Simulation summary

crystal	space group	case	theory	result	expt.
TaAsO5	No. 62	neutral arsenic-on-tantalum antisite, simulation box of 28 atoms	HSE06@PBE	calculated largest eigenvalue gap in the neighborhood of the Fermi level 3.156 eV; calculated HOMO-LUMO gap 3.156 eV	-
tantalum pentoxide(010) surface	No. 65	19.5 Å thick film	PBEsol	γ_surf 0.7 J/m^2	-
lead hafnate	No. 99	-	PBEsol0	calculated Eg 3.9 eV	PbHfO3 (perovskite, Pbam): band gap 3.4 eV (optical measurement)
Mg2H4MoWO10	No. 1	-	PBEsol	density ρ 3.864 g/cm³; ⟨dNN⟩ 1.541 Å; unit-cell parameter a 5.664 Å; lattice parameter b 5.800 Å; unit-cell parameter c 6.893 Å; mean separation ⟨d⟩ between molybdenum and its 4 closest neighbors 1.771 Å	-